Computed values

With r²SCAN-L, we obtain for bismuth selenide bromide (BiSeBr) (#186) a calculated band gap of 1.55 eV. In the lab, BiSeBr (Pnma) shows a band gap of 1.5 eV (experimental value quoted from Springer Materials).
With r2SCAN, we obtain for a neutral Ga vacancy (V_Ga) (site 1 of 4) in In₃Ga₅P₂As₆ (#5) (32-atom cell, from the pure elements) a formation energy of 3.87 eV.